Crystal  Space group  System  Functional  Remark  Result  observed
FrTh2As3  P-3m1  -  r²SCAN+rVV10  -  bulk modulus B_0 51 GPa  -
trigonal I6Li2Th  P-31c  -  r²SCAN+rVV10  -  volume per atom 36.8 A^3/atom  -
Na7TlCl8  P4/mmm  -  r²SCAN+rVV10  -  volume per atom 23.6 A^3/atom  -
rhombohedral AlN2Sc  R-3m  -  r²SCAN  -  computed E_gap 1.18 eV  -
wurtzite GaSb  P63mc  -  r²SCAN  -  ε_∞ (r2SCAN) 13.97  GaSb (cubic, F-43m): electronic permittivity 14.44 (298 K)
orthorhombic LiO4Pd3  Pmmm  -  r²SCAN  -  volume per atom 11.7 A^3/atom  -
monoclinic AgAl2NaO4  Pc  -  r²SCAN+rVV10  -  volume per atom 12.4 A^3/atom  -
RbTaTeO6  P2/c  -  r²SCAN  -  enthalpy of formation -2.15 eV atom⁻¹  -
Ac2Si2S7  P-1  -  HSE  -  net spin moment 0.00 μB per atom  -
hexagonal C2Hf3Si  P63/mmc  -  r²SCAN  -  enthalpy of formation -0.95 eV atom⁻¹  -
tetragonal CaSb4TeY4  I4/mmm  pH: 7  a Pourbaix diagram (r²SCAN, with tabulated energies of ions and oxides)  -  ΔG_pbx (pH 7, 0 V) 1.55 eV atom⁻¹; dissolved plus gaseous atom fraction on an O- and H-free basis (pH = 7, E = 0 V) 50 %; volume of oxygen-bearing solid decomposition products relative to the original volume at 0 V and pH 7 0.0  -
trigonal Mg2N2Sr  P-3m1  -  HSE  -  computed smallest direct gap 2.91 eV; computed band gap with SOC 2.90 eV  -
orthorhombic NiPt3W2(110) slab  Pmmn  -  PET-MAD, on structures that it relaxed and DFT didn't  on (110), with the saddle 0.45 eV below the gas  dissociative adsorption barrier of gas-phase H2O (MLIP, on MLIP-relaxed structures) 0.00 eV  -
Ho15Ga29Sb  Cm  (11-1) surface  r²SCAN  -  surface energy σ 1.16 J/m^2  -
trigonal Se35SiZn36  P31m  -  r²SCAN  -  maximum magnetic moment on an individual atom 0.34 μB; magnetic polarization J 0.00 T; lowest energy among non-FM spin configurations, referenced to FM -3 meV per magnetic atom  -
Sr3MoO6  R-3  (01-12) surface  r²SCAN  -  surface energy σ 0.88 J/m^2  -
vaterite BLuO3  C2/c  -  HSE  -  computed smallest direct gap 7.46 eV; theoretical density 7.41 g/cm³; energy above the convex hull of competing phases -56 meV/atom  BLuO3 (phase not stated): density 6.9 g/cm³
monoclinic BaLaN5OW2(001) slab  Cm  -  r²SCAN  may be polar  surface energy σ 1.70 J/m^2  -
orthorhombic K3N3OTi2  Pnma  -  r²SCAN  -  volume per atom 19.0 A^3/atom  -
monoclinic Cu3ISe48Ti24Zn  Pm  -  r²SCAN+rVV10  -  volume per atom 23.7 A^3/atom  -
CuInMo2O8  P-1  -  r²SCAN  -  net spin moment 0.00 μB per atom  -
tetragonal Ag2CsTe2  I4/mmm  -  r²SCAN  -  theoretical density 6.10 g/cm³; energy above the convex hull of competing phases 32 meV/atom; density of states at the Fermi level 0.46 per eV per atom  -
monoclinic Ag5AuBiCs12Se4Ta5Te20  C2  -  r²SCAN  -  theoretical density 5.24 g/cm³; energy above the convex hull of competing phases 52 meV/atom; cohesive energy of the solid 3.38 eV atom⁻¹  -
tetragonal BaN2Zr  P4/nmm  -  HSEsol  -  enthalpy of formation -1.48 eV atom⁻¹  -
ScTaO4  C2/m  ion: H, by: interstitial, directions: 1  r²SCAN (on a learned potential's structures, which DFT didn't relax again where its forces were small, with any size correction from that potential's own relaxations)  here with no correction for the supercell's size  E_m (H_i, lowest-barrier path) 0.5 eV  -
monoclinic Bi2Ca6S9  C2/c  -  r²SCAN+rVV10  -  computed smallest direct gap 1.27 eV  -
hexagonal AlTe(0001) slab  P63/mmc  -  r²SCAN+rVV10  -  surface energy σ 0.12 J/m^2  -
orthorhombic IrOsY  Amm2  -  r²SCAN  -  volume per atom 17.9 A^3/atom  -
tetragonal Ba4SiTe2(312) slab  I-42d  -  r²SCAN  -  surface energy σ 0.48 J/m^2  -
rhombohedral Ir2O9Sr3  R-3c  -  harmonic phonons (r²SCAN, with PBEsol+U's Born charges)  -  lowest zone-centre optical mode frequency calculated with r2SCAN (negative if imaginary) -63 cm⁻¹; highest Γ-point phonon frequency without LO-TO splitting (r2SCAN) 775 cm⁻¹; min. cell-doubling phonon freq. (r2SCAN, imaginary as negative) -14 cm⁻¹; r2SCAN most negative phonon frequency (0 if no imaginary modes) -63 cm⁻¹; phonon cutoff frequency from r2SCAN 777 cm⁻¹  -
Y12Si24N43  Cmm2  -  r²SCAN  -  bulk modulus B_0 139 GPa  -
MnTa3Se6  P6322  elements: metals  r²SCAN+rVV10  -  formation energy E_f of the most favorable swap defect between two different elements 2.25 eV  -